How well do first-principles methods describe C6H7ClINO4 (P-1)?

Volume. Calculations give 11.24 Å³/atom with r²SCAN+rVV10. Measurements give 11.91 Å³/atom (298 K, diffraction).